delafossite RhPdO2, -1% uniaxial deformation along [11-20] by rev-vdW-DF2 => N(E) within ~0.2 eV of EF 0.172 states/eV per atom, Fermi velocity averaged over the Fermi surface 5.132 10⁵ m/s
MnCo2Sn (Fm-3m) by SevenNet-l3i5 (machine-learned potential) => atomic volume 13.4 Å3/atom; vs measured: volume 13.57 Å³/atom (diffraction)
cubic Ni4TiGe3 (Im-3m, No. 229) by optB86b-vdW => atomic volume 12.7 Å3/atom
orthorhombic Y2Co2Cu (Immm, No. 71) by v2-sregTM => N(E) within ~0.2 eV of EF 0.799 states/eV per atom, electron spin polarization in an energy window around EF -9.14 %, highest spin moment of any atom 0.455 Bohr magnetons
BaMg2O3 (Immm) by PBEsol => atomic volume 13.1 Å3/atom
tetragonal K2MgGeSe4 (I-42m, No. 121), +3.6% biaxial strain parallel to (110), zero out-of-plane strain by r2SCAN => mean distance to the closest neighbouring atom 2.688 Å, minimum distance from Mg to its nearest neighbors 2.659 Å, d_max from Mg to its first coordination shell 2.661 Å
Al2SbAs (P-4m2), 1 + 1 superlattice by PET-OMat-S (machine-learned potential) => isotropic shear modulus μ (Hill approximation) 32.72 GPa, aggregate Young's modulus Y (VRH) 82.46 GPa, Hill-averaged Poisson ratio 0.260, Vickers hardness predicted by an empirical model 4.940 GPa, polycrystalline longitudinal sound velocity 5.096 km s⁻¹, transverse sound velocity vt of the polycrystalline aggregate 2.901 km s⁻¹
Nb3N (P-6m2) by HSE06 => lowest zone-center optical phonon frequency (negative if imaginary) -80.91 cm^-1
monoclinic Li2CaBr4 (C2/m, No. 12) by HSE06 => calculated minimum vertical band gap 5.759 eV
cubic Cu3AsSe4 (P-43m, No. 215) by PET-OMat-S (machine-learned potential) => atomic volume 22.1 Å3/atom
trigonal Ba3Au2Cu2As4 (P-3m1, No. 164) by PBEsol => N(E) within ~0.4 eV of EF 0.433 states/eV per atom
orthorhombic LiMgGaO3 (Imm2, No. 44), lattice parameters set to LiMgInO3 values by DSH => calculated minimum vertical band gap 5.337 eV
tetragonal AgCuIn2Te4 (I-4, No. 82), at 2 gigapascals by r2SCAN+SOC => calculated band gap Eg 0.36 eV
orthorhombic NbP (Pnma, No. 62), lattice parameters set to WP values by PBEsol => lowest zone-center optical phonon frequency (negative if imaginary) 149.1 cm^-1
NbRuRhAl (I-4m2) by PBEsol => bulk modulus B 237 GPa
Mn2FeNi (Pmm2), at 4 GPa by MEAM (force field) (remark: without LO-TO splitting) => top zone-centre optical mode 264 cm^-1
orthorhombic Nb2Ni2SiGe (Imma, No. 74) by TM => atomic volume 13.7 Å3/atom
orthorhombic In2TaAsO8 (Cmmm, No. 65) by SevenNet-l3i5 (machine-learned potential) (remark: without LO-TO splitting) => top zone-centre optical mode 782 cm^-1
rocksaline MgMoN2, -1% uniaxial deformation along [0001] by vdW-DF-C09 => calculated band gap Eg 0.67 eV
monoclinic Sn3Pb3S2Se4 (C2, No. 5), +1% biaxial strain parallel to (010) by N12 => strain energy Es 1.231 meV/atom, average of the two in-plane principal stresses (tension taken as positive) 0.821 GPa
cubic La2CdSi (Fm-3m, No. 225) by MACE-MPA-0 (machine-learned potential) => isotropic shear modulus μ (Hill approximation) 11.43 GPa, aggregate Young's modulus Y (VRH) 31.75 GPa, C11 53.50 GPa, C12 44.46 GPa, C44 20.87 GPa, Hill-averaged Poisson ratio 0.389
rhombohedral Ca2Rh3As (R-3m, No. 166), +0.5% biaxial strain parallel to (0001) by PET-OMAD-S (machine-learned potential) (remark: without LO-TO splitting) => top zone-centre optical mode 274 cm^-1
cubic YMnCo4 (F-43m, No. 216) by SevenNet-0 (machine-learned potential) => polycrystalline longitudinal sound velocity 4.427 km s⁻¹, transverse sound velocity vt of the polycrystalline aggregate 1.964 km s⁻¹, θD from the mean sound velocity 275.7 K
orthorhombic Ni2CuIn (Pmmm, No. 47) by SevenNet-0 (machine-learned potential) => isotropic shear modulus μ (Hill approximation) 29.39 GPa, aggregate Young's modulus Y (VRH) 82.78 GPa, energy relative to the I4/mmm phase 46.37 meV/atom, Hill-averaged Poisson ratio 0.408, polycrystalline longitudinal sound velocity 4.556 km s⁻¹, transverse sound velocity vt of the polycrystalline aggregate 1.793 km s⁻¹
HfW (P21/m) by r2SCAN => electron-phonon resistivity at 300 K 30.3 μΩ cm
tetragonal Mg2Y3Sc (P4/mmm, No. 123), +1.5% uniaxial deformation along [100] by r2SCAN => atomic volume 28.4 Å3/atom
tetragonal Zr3Sc3Ru2Pd4 (I4/mmm, No. 139), -0.8% biaxial strain parallel to (110) by r2SCAN => N(E) within ~0.4 eV of EF 0.633 states/eV per atom, strain energy Es 1.799 meV/atom, average of the two in-plane principal stresses (tension taken as positive) -2.098 GPa
rhombohedral CuAuV2O6 (R3, No. 146) by r2SCAN+rVV10 (remark: doubtful: it relaxed to a cell whose proportions differ from the given one's by over 8%) => atomic volume 10.8 Å3/atom
monoclinic SrScS2Cl (C2/m, No. 12) by GW (G0W0 from r2SCAN) => calculated minimum vertical band gap 4.178 eV
monoclinic Ga6P3SbAs2 (Cm, No. 8) by PBEsol+D3(BJ) => enthalpy of formation -0.24 eV per atom
tetragonal Ti3O4 (I4/mmm, No. 139) by HSE06 => atomic volume 9.8 Å3/atom
tetragonal KInCl4 (I41/a, No. 88) by HSE06+BSE => binding energy of the first direct exciton 1.533 eV, E_opt (first bright exciton) 3.493 eV, n at 589 nm including e–h interaction 1.779